Calculated properties

HSE run on HgLi₂S₂Se₂Si (#5) finished: lowest optical phonon at the zone centre (negative if imaginary) = 51.05 cm⁻¹
r²SCAN run on InPd₂Zn (#225) finished: lowest optical phonon at the zone centre (negative if imaginary) = 113.4 cm⁻¹
HSE run on zincblende MgSe, +2.25% biaxial strain in (111), no Poisson relaxation finished: lowest optical phonon at the zone centre (negative if imaginary) = 252.2 cm⁻¹
HSE run on BiLiRb₂ (#63) finished: lowest optical phonon at the zone centre (negative if imaginary) = 38.94 cm⁻¹
HSE run on ZrZn7 (Fm-3m) finished: lowest optical phonon at the zone centre (negative if imaginary) = 27.95 cm⁻¹
r²SCAN run on N₂ScZr (#123), -0.5% [110] uniaxial strain finished: lowest optical phonon at the zone centre (negative if imaginary) = 244.0 cm⁻¹
SevenNet-0 (machine-learned potential) run on Ta2Ti4C3 (P3m1) finished: lowest optical phonon at the zone centre (negative if imaginary) = 42.89 cm⁻¹
r²SCAN run on Ti2Ni (I4/mmm), +1.2% biaxial strain in the (001) plane finished: lowest optical phonon at the zone centre (negative if imaginary) = 171.8 cm⁻¹
PET-MAD-S 1.6 (machine-learned potential) run on ordered Cs₀.₈K₀.₂F (#79) finished: lowest optical phonon at the zone centre (negative if imaginary) = 37.02 cm⁻¹
GGA-PBEsol run on Sc4TiVPt6 (C2/m) finished: lowest optical phonon at the zone centre (negative if imaginary) = -31.06 cm⁻¹
PET-OMat-S (machine-learned potential) run on AuBa₂Bi (#225) finished: lowest optical phonon at the zone centre (negative if imaginary) = 29.59 cm⁻¹
r2SCAN+D4 run on w-BN (#186) finished: lowest optical phonon at the zone centre (negative if imaginary) = 488.1 cm⁻¹, mean electronic relative permittivity = 4.457, long-wavelength refractive index (mean over directions) = 2.111, birefringence (extraordinary less ordinary index) = 0.036 [expt.: BN (F-43m): electronic permittivity = 4.46; BN (hexagonal layered (hBN), P63/mmc): size of the birefringence = 0.9 (single crystal, at 250 nm, optically negative, imaging spectroscopic ellipsometry); BN (zincblende, F-43m): refractive index = 2.117 (visible range)]
r2SCAN+D3(BJ) run on PtS₄Se₂Ti₂ (#12), at the lattice parameters of Sn₂PtS₄Se₂ finished: lowest optical phonon at the zone centre (negative if imaginary) = -36.98 cm⁻¹
GGA-PBEsol run on In5Ga2P5As2 (R3m), -1.5% biaxial strain in the (0001) plane finished: lowest optical phonon at the zone centre (negative if imaginary) = 28.93 cm⁻¹
PET-OMAD-S (machine-learned potential) run on In2Ga2AsSb3 (P-4m2) finished: lowest optical phonon at the zone centre (negative if imaginary) = 42.29 cm⁻¹
r²SCAN run on ordered CdSe₀.₂₅Te₀.₇₅ (#123) finished: lowest optical phonon at the zone centre (negative if imaginary) = -29.58 cm⁻¹
PET-MAD-S 1.6 (machine-learned potential) run on PtV₅ (#65) finished: lowest optical phonon at the zone centre (negative if imaginary) = 120.8 cm⁻¹
HSE run on As₂K₂Pt (#63), at the lattice parameters of K₂PtP₂ finished: lowest optical phonon at the zone centre (negative if imaginary) = 30.81 cm⁻¹
r2SCAN+D3(BJ) run on PtSeTe (P-3m1) finished: lowest optical phonon at the zone centre (negative if imaginary) = 36.58 cm⁻¹
r²SCAN run on ordered Mg₀.₄Hg₀.₆S₀.₈Te₀.₂ (#160) finished: lowest optical phonon at the zone centre (negative if imaginary) = 19.39 cm⁻¹
GGA-PBEsol run on Mg2Hg3Zn3Te8 (P3m1) finished: lowest optical phonon at the zone centre (negative if imaginary) = 13.15 cm⁻¹, mean lattice thermal conductivity at 300 K = 1.503 W/(m K), lattice thermal conductivity across the c axis at 300 K = 1.777 W/(m K), mean lattice thermal conductivity at 300 K with a single isotope of each element = 1.523 W/(m K)
MACE-MPA-0 (machine-learned potential) run on Al₂Sc₃Zn (#123), (110) plane strained biaxially by +1.5% finished: lowest optical phonon at the zone centre (negative if imaginary) = 106.1 cm⁻¹
SevenNet-0 (machine-learned potential) run on LaNaO₄V (#129), [001] axis strained by -2.25%, remaining dimensions unchanged (remark: not the ground state) finished: lowest optical phonon at the zone centre (negative if imaginary) = 62.95 cm⁻¹
PET-OMAD-S (machine-learned potential) run on GePtS3Se (C2/m) finished: lowest optical phonon at the zone centre (negative if imaginary) = 79.34 cm⁻¹, mean lattice thermal conductivity at 300 K = 11.78 W/(m K), mean lattice thermal conductivity at 300 K with a single isotope of each element = 12.05 W/(m K)